body-centered cubic nickel / PBEsol / electronic DOS in a window of about ±0.2 eV centered on the Fermi energy: 1.672 states/eV per atom / average band velocity magnitude at EF: 2.652 10⁵ m/s / degree of spin polarisation around EF: -62.43 % / highest spin magnetic moment among all atomic sites: 0.551 μB; vs experiment: Ni (Fm-3m): ordered moment = 0.6 μB (for Ni, reduced to saturation at 0 K)